Simulation summary

As measured, MoPbO4 (I41/a) has a shear modulus of 24.5 GPa (wulfenite, single crystal, 298 K, isotropic average), a Young's modulus of 66 GPa, a Poisson's ratio of 0.35, a C11 of 109.2 GPa (experiment of Coquin 1971), a C12 of 68 GPa (ultrasound velocities) and a C13 of 53 GPa (ultrasound velocities). scheelite-type MoPbO4 was studied in B3LYP, where its isotropic shear modulus equals 21.6 GPa, its isotropic Young's modulus equals 58.3 GPa, its isotropic Poisson's ratio equals 0.353, its elastic constant C11 equals 96.6 GPa, its elastic constant C12 equals 61.3 GPa and its elastic constant C13 equals 49.0 GPa.
Experiment gives MoSi2 (I4/mmm) a shear modulus of 162.9 GPa (tetragonal, 298 K, about 95% dense, 5.966 g/cc), a Young's modulus of 407 GPa (ceramic, 5% porosity), a Poisson's ratio of 0.17 (ceramic), a C11 of 410 GPa (C11b, single crystal, 0 K values), a C12 of 104.2 GPa and a C13 of 83.8 GPa. α-MoSi2 (space group I4/mmm, No. 139) was studied in HSEsol, where its isotropic shear modulus equals 211 GPa, its isotropic Young's modulus equals 490 GPa, its isotropic Poisson's ratio equals 0.159, its elastic constant C11 equals 459 GPa, its elastic constant C12 equals 130 GPa and its elastic constant C13 equals 102 GPa.
When TaC (Fm-3m) is measured, the shear modulus is 216 GPa (room-temperature experiment of Brown et al. 1966), the Young's modulus is 560 GPa, the Poisson's ratio is 0.24 (experiment of Brown et al. 1966), the C11 is 595 GPa (B1, single crystal, ultrasonics) and the C12 is 150 GPa (B1, single crystal, neutron data). rock-salt TaC (space group Fm-3m) was studied in AM05, where its isotropic shear modulus equals 234 GPa, its isotropic Young's modulus equals 574 GPa, its isotropic Poisson's ratio equals 0.226, its elastic constant C11 equals 793 GPa, its elastic constant C12 equals 127 GPa and its elastic constant C13 equals 127 GPa.
Experiment gives NbN (Fm-3m) a shear modulus of 165 GPa (Voigt average of elastic constants measured by neutron scattering), a Young's modulus of 400 GPa (sound velocity), a Poisson's ratio of 0.26 (sound velocity), a C11 of 608 GPa (295 K, neutron scattering) and a C12 of 134 GPa (295 K, neutron scattering). NbN (space group Fm-3m) was studied in vdW-DF2, where its isotropic shear modulus equals 98.8 GPa, its isotropic Young's modulus equals 263 GPa, its isotropic Poisson's ratio equals 0.331, its elastic constant C11 equals 540 GPa, its elastic constant C12 equals 121 GPa and its elastic constant C13 equals 121 GPa.
Within HSE06+D3, fluorite-type Ga2Au is found to have an isotropic shear modulus of 25.2 GPa, an isotropic Young's modulus of 70.0 GPa, an isotropic Poisson's ratio of 0.389, an elastic constant C11 of 123 GPa, an elastic constant C12 of 95.7 GPa and an elastic constant C13 of 95.7 GPa.
As measured, VB2 (P6/mmm) has a Young's modulus of 510 GPa. AlB2-type VB2 (space group P6/mmm) was studied in DFT-LDA, where its isotropic shear modulus equals 268 GPa, its isotropic Young's modulus equals 627 GPa, its isotropic Poisson's ratio equals 0.169, its elastic constant C11 equals 743 GPa, its elastic constant C12 equals 134 GPa and its elastic constant C13 equals 144 GPa.
When Be4B (P4/nmm) is measured, the shear modulus is 135 GPa (ceramic, contains BeO and BeB2 impurities, some porosity) and the Poisson's ratio is 0.094 (ceramic, 1.5% voids). Be4B (space group P4/nmm) was studied in revTPSS, where its isotropic shear modulus equals 152 GPa, its isotropic Young's modulus equals 335 GPa, its isotropic Poisson's ratio equals 0.100, its elastic constant C11 equals 377 GPa, its elastic constant C12 equals -13.6 GPa and its elastic constant C13 equals 55.5 GPa.
Within HSE06 hybrid DFT, tetragonal zircon BiVO4 (space group I41/amd) is found to have an isotropic shear modulus of 39.1 GPa, an isotropic Young's modulus of 106 GPa, an isotropic Poisson's ratio of 0.356, an elastic constant C11 of 193 GPa, an elastic constant C12 of 48.5 GPa and an elastic constant C13 of 91.7 GPa.
Experiment gives CuBr (F-43m) a C11 of 43.5 GPa and a C12 of 34.9 GPa. Within rVV10, gamma-CuBr (space group F-43m) is found to have an isotropic shear modulus of 9.80 GPa, an isotropic Young's modulus of 27.5 GPa, an isotropic Poisson's ratio of 0.401, an elastic constant C11 of 53.5 GPa, an elastic constant C12 of 42.9 GPa and an elastic constant C13 of 42.9 GPa.
Measurements on ZrB12 (Fm-3m) find a C11 of 443 GPa (low-temperature measurement) and a C12 of 129 GPa (low-temperature measurement). Within DFT-LDA, cubic zirconium boride ZrB12 (space group Fm-3m, No. 225) is found to have an isotropic shear modulus of 216 GPa, an isotropic Young's modulus of 503 GPa, an isotropic Poisson's ratio of 0.166, an elastic constant C11 of 460 GPa, an elastic constant C12 of 146 GPa and an elastic constant C13 of 146 GPa.
Measurements on CrN (Fm-3m) find a Young's modulus of 400 GPa (298 K). Measurements on CrN (Fm-3m) find a Poisson's ratio of 0.22 (film). Within rVV10, rock-salt CrN is found to have an isotropic shear modulus of 148 GPa, an isotropic Young's modulus of 369 GPa and an isotropic Poisson's ratio of 0.247.
Within r2SCAN meta-GGA, cattierite (CoS2) is found to have an isotropic shear modulus of 65.8 GPa, an isotropic Young's modulus of 166 GPa, an isotropic Poisson's ratio of 0.262, an elastic constant C11 of 185 GPa, an elastic constant C12 of 82.0 GPa and an elastic constant C13 of 82.0 GPa.
In the lab, TlBr (Pm-3m) shows a shear modulus of 8.8 GPa, a Young's modulus of 24 GPa, a Poisson's ratio of 0.32, a C11 of 37.6 GPa (cubic, single crystal, 298 K) and a C12 of 14.8 GPa (cubic, single crystal, 298 K). CsCl-type TlBr (space group Pm-3m, No. 221) was studied in r2SCAN meta-GGA, where its isotropic shear modulus equals 10.2 GPa, its isotropic Young's modulus equals 27.0 GPa, its isotropic Poisson's ratio equals 0.317, its elastic constant C11 equals 42.2 GPa, its elastic constant C12 equals 15.8 GPa and its elastic constant C13 equals 15.8 GPa.
Within SCAN, orthorhombic cerium rhodium arsenide CeRhAs (space group Pnma, No. 62) is found to have an isotropic shear modulus of 36.7 GPa, an isotropic Young's modulus of 99.6 GPa, an isotropic Poisson's ratio of 0.358, an elastic constant C11 of 126 GPa, an elastic constant C12 of 63.7 GPa and an elastic constant C13 of 89.2 GPa.
Within PBE+D3, rock-salt SrSe is found to have an isotropic shear modulus of 29.3 GPa, an isotropic Young's modulus of 72.2 GPa, an isotropic Poisson's ratio of 0.232, an elastic constant C11 of 108 GPa, an elastic constant C12 of 13.3 GPa and an elastic constant C13 of 13.3 GPa.
Measurements on ZrSi2 (Cmcm) find a Young's modulus of 262.82 GPa (293 K) and a Poisson's ratio of 0.22. Within r²SCAN+D3, ZrSi2 (space group Cmcm) is found to have an isotropic shear modulus of 106 GPa, an isotropic Young's modulus of 252 GPa, an isotropic Poisson's ratio of 0.190, an elastic constant C11 of 259 GPa, an elastic constant C12 of 80.7 GPa and an elastic constant C13 of 92.2 GPa.
As measured, WSi2 (I4/mmm) has a shear modulus of 204 GPa, a Young's modulus of 438 GPa (tetragonal), a Poisson's ratio of 0.14, a C11 of 442.8 GPa, a C12 of 121.7 GPa and a C13 of 81 GPa. tetragonal WSi2 was studied in optB86b-vdW, where its isotropic shear modulus equals 191 GPa, its isotropic Young's modulus equals 445 GPa, its isotropic Poisson's ratio equals 0.164, its elastic constant C11 equals 425 GPa, its elastic constant C12 equals 118 GPa and its elastic constant C13 equals 93.9 GPa.
barringerite (Fe2P) was studied in PBE+D3, where its isotropic shear modulus equals 98.9 GPa, its isotropic Young's modulus equals 258 GPa, its isotropic Poisson's ratio equals 0.307, its elastic constant C11 equals 335 GPa, its elastic constant C12 equals 125 GPa and its elastic constant C13 equals 191 GPa.
Experimentally, BaB6 (Pm-3m) has a Young's modulus of 385 GPa (CaB6 type). cubic barium boride BaB6 (space group Pm-3m, No. 221) was studied in r²SCAN+rVV10, where its isotropic shear modulus equals 141 GPa, its isotropic Young's modulus equals 323 GPa, its isotropic Poisson's ratio equals 0.146, its elastic constant C11 equals 402 GPa, its elastic constant C12 equals 26.5 GPa and its elastic constant C13 equals 26.5 GPa.
As measured, B4C (R-3m) has a shear modulus of 184 GPa (B4C type), a Young's modulus of 441 GPa (298 K) and a Poisson's ratio of 0.17 (298 K). Within revPBE+D3, rhombohedral B4C is found to have an isotropic shear modulus of 178 GPa, an isotropic Young's modulus of 426 GPa, an isotropic Poisson's ratio of 0.194, an elastic constant C11 of 511 GPa, an elastic constant C12 of 123 GPa and an elastic constant C13 of 72.3 GPa.
In experiments on NaI (Fm-3m), the shear modulus is 8.56 GPa (rock salt, single crystal, 298 K, Hill average of single-crystal constants, ultrasonic pulse), the Young's modulus is 22 GPa, the Poisson's ratio is 0.28 (single crystal, 300 K, isotropic average of handbook single-crystal elastic constants), the C11 is 29.3 GPa (single crystal) and the C12 is 9.12 GPa (single crystal, 300 K). Within AM05, cubic sodium iodide NaI (space group Fm-3m, No. 225) is found to have an isotropic shear modulus of 8.07 GPa, an isotropic Young's modulus of 20.3 GPa, an isotropic Poisson's ratio of 0.259, an elastic constant C11 of 28.2 GPa, an elastic constant C12 of 7.0 GPa and an elastic constant C13 of 7.0 GPa.
Within optB86b-vdW, zinc-blende AlP (space group F-43m) is found to have an isotropic shear modulus of 47.0 GPa, an isotropic Young's modulus of 119 GPa, an isotropic Poisson's ratio of 0.266, an elastic constant C11 of 127 GPa, an elastic constant C12 of 63.8 GPa and an elastic constant C13 of 63.8 GPa.
Experiment gives PbTe (Fm-3m) a shear modulus of 21.1 GPa (300 K, ultrasonic pulse-echo) and a Young's modulus of 54.1 GPa (rock salt, ultrasonic sound velocity). rock-salt PbTe (space group Fm-3m, No. 225) was studied in r2SCAN meta-GGA, where its isotropic shear modulus equals 26.2 GPa and its isotropic Young's modulus equals 65.2 GPa.
When SrTiO3 (Pm-3m) is measured, the shear modulus is 116.8 GPa, the Young's modulus is 285 GPa, the Poisson's ratio is 0.23, the C11 is 311.6 GPa (cubic perovskite, single crystal, 295 K, resonant ultrasound spectroscopy) and the C12 is 100.64 GPa (cubic, single crystal, 298 K). Within revPBE+D3, cubic SrTiO3 (space group Pm-3m) is found to have an isotropic shear modulus of 115 GPa, an isotropic Young's modulus of 282 GPa, an isotropic Poisson's ratio of 0.230, an elastic constant C11 of 331 GPa, an elastic constant C12 of 95.7 GPa and an elastic constant C13 of 95.7 GPa.